First-principles data

Calculations on RbKVF5 (C2/m) with PBE+U yield a volume per atom of 17.0 Å³/atom.
With PBEsol, we obtain for hexagonal ordered Na₀.₅Li₀.₅S (#194) a bulk modulus K of 33 GPa.
With PBEsol, we obtain for P3Sb (Pm) a lowest q = 0 optical phonon frequency ν_opt (minus sign if imaginary) of 94.69 1/cm.
With PBE, we obtain for orthorhombic LaNbO₄ (#65) a volume per atom of 15.0 Å³/atom. Measurements on LaNbO4 (C2/c) find a volume of 13.85 Å³/atom (diffraction).
With LDA, we obtain for rhombohedral LaAlO3 (R-3c) (+2% biaxial strain in the (0001) plane) a lowest q = 0 optical phonon frequency ν_opt (minus sign if imaginary) of 73.18 1/cm.
With SevenNet-l3i5 (machine-learned potential), we obtain for tetragonal FeRu (#123) (+0.5% [100] uniaxial strain) (remark: without LO-TO splitting) a maximum zone-center phonon frequency (no LO-TO splitting) of 300 1/cm.
With LDA, we obtain for Cd4SnSeTe4 (P4mm) (on the lattice of Pb4SnSeTe4) (remark: doubtful) an electronic density of states near the Fermi level (within about 0.2 eV) of 0.482 states/eV per atom.
Calculations on trigonal TaWSe₂Te₂ (#156) ((0001) biaxial strain, ε = +1%) with PBEsol yield an electronic density of states near the Fermi level (within about 0.2 eV) of 0.500 states/eV per atom.
Calculations on tetragonal LaBiGa₂O₆ (#123) (pressure: 2.5 GPa) with PBEsol yield a calculated VBM–CBM gap of 2.49 eV.
Calculations on trigonal Ge₂As₂Te₅ (#164) ((0001) biaxial strain, ε = -1%) with LDA yield a volume per atom of 25.5 Å³/atom.
Calculations on cubic TaZn₂ (#227) with PBE (remark: without LO-TO splitting) yield a maximum zone-center phonon frequency (no LO-TO splitting) of 330 1/cm.
Calculations on α-quartz SiO₂ with r²SCAN yield a volume per atom of 12.6 Å³/atom. As measured, it has a volume of 12.55 Å³/atom (diffraction).
Calculations on Ti3V2CN4 (R3m) with PBEsol yield a cell parameter a of 2.945 Å, a lattice constant c of 36.05 Å, a density ρ of 5.769 g/cc, an average nearest-neighbor distance ⟨dNN⟩ of 2.070 Å, a shortest Ti–neighbor distance in the first coordination shell of 2.074 Å and a maximum first-shell bond length around titanium of 2.112 Å.
With PBEsol+D3(BJ), we obtain for rhombohedral ordered MgSn₀.₅Si₀.₅O₃ (#146) ((0001) biaxial strain, ε = -1.5%) a volume per atom of 9.6 Å³/atom.
Calculations on Si7C6Ge (Cm) with GFN1-xTB (tight binding) (remark: without LO-TO splitting) yield a maximum zone-center phonon frequency (no LO-TO splitting) of 826 1/cm.
With PBEsol, we obtain for monoclinic MgSnZn₂O₄ (#8) a volume per atom of 13.1 Å³/atom.